First-principles data

Compound & Space group & Case & Theory & Remark & Result & measured \\
\hline
Ta2SrBa3O9 & P63/mmc & under biaxial strain of -2.4% in the (10-10) plane, other dimensions fixed & r2SCAN meta-GGA & - & average electron effective mass 1.18 mₑ & - \\
ordered SnS0.5Te0.5 & Cm & uniaxially strained by -3% along [100], zero transverse strain & DFT (PBE) & - & energy relative to the unstrained structure 4.867 meV/atom; axial stress under uniaxial loading (tensile positive) -1.189 GPa & - \\
TiNbSi4 & Amm2 & - & PET-OMat-S (machine-learned potential) & - & bulk modulus B0 144 GPa & - \\
YAlN2 & P3m1 & -2.4% biaxial strain in the (0001) plane & DFT-LDA & - & calculated direct band gap 2.488 eV & - \\
VS2 (vanadium(IV) sulfide) & - & sheet & r2SCAN meta-GGA & - & spin polarization P close to the Fermi level -11.66 % & - \\
TiSnSr2O6 & Pmm2 & - & PBE0+D3(BJ) & - & calculated VBM–CBM gap 4.6 eV & - \\
ordered Cd0.5Zn0.5O & P-4m2 & applied [110]–[001] shear of +4.5% & WC & - & energy relative to the unstrained structure 2.997 meV/atom; shear stress σs 1.535 GPa & - \\
Zn2Cd4SSe5 & P3m1 & (0001)-plane biaxial strain: -0.5% & r2SCAN meta-GGA & - & lattice parameter along the a axis 4.164 angstrom; unit-cell parameter c 20.83 angstrom; calculated density 5.349 g/cm^3; mean nearest-neighbour (NN) spacing 2.526 angstrom; minimum first-shell distance around Zn 2.448 angstrom; maximum distance from Zn to its first-shell neighbors 2.517 angstrom & - \\
monoclinic Nb6C5 & - & - & DFT (PBE) & - & volume per atom 12 Å³ per atom & volume = 12.00 Å³/atom (diffraction) \\
AgCo3Ti2 & R-3m & - & DFT (PBE) & - & calculated VBM–CBM gap 0.0 eV & - \\
caesium silver bismuth chloride double perovskite & Fm-3m & (111)-plane biaxial strain: -2.4% & CHGNet 0.3.0 (machine-learned potential) & - & volume per atom 32 Å³ per atom & unstrained Cs2AgBiCl6 (Fm-3m): volume = 31.43 Å³/atom (293 K, diffraction) \\
TaTiBa2O6 & P4/mmm & under biaxial strain of +2% in the (001) plane, other dimensions fixed & DFT (PBE) & - & DOS within ~0.2 eV of EF 0.260 states/eV per atom; spin polarization P close to the Fermi level 16.54 %; maximum local spin moment 0.259 Bohr magnetons; energy relative to the unstrained structure 12.16 meV/atom; mean biaxial stress (tension positive) 7.215 GPa & - \\
MoW2NbSe8 & Imm2 & at a pressure of 4.5 GPa & DFT-LDA & - & volume per atom 19 Å³ per atom & - \\
OsNbLi2S6 & R-3 & at a pressure of 8 GPa & DFT (PBEsol) & - & DOS within ~0.2 eV of EF 0.646 states/eV per atom & - \\
CuNaRbBr4 & I-4m2 & - & revPBE & doubtful: it includes the strain energy of another functional's geometry & E_form -1.0 eV/atom & - \\
Mg2SbI & R3m & - & r2SCAN+D3(BJ) & - & E_form -0.6 eV/atom & - \\